| formula | symmetry | system | experimental value | method | orientationally averaged effective hole mass (harmonic average) [mₑ] | total energy per atom referenced to zero strain [meV/atom] | ⟨σ∥⟩ (tension positive) [GPa] |
|---|---|---|---|---|---|---|---|
| 2H-WSe2 | P63/mmc | -1% biaxial strain in the (0001) plane | WSe2 (1H monolayer, P63/mmc): hole mass = 0.4 m_e (monolayer, doped, scanning SET compressibility) | PBE+D3(BJ) | 0.892 | 3.049 | -2.427 |
| PbSi4C5 | R3m | -1.2% biaxial strain in the (0001) plane | - | GFN1-xTB (tight binding) | 1.511 | 4.924 | -5.436 |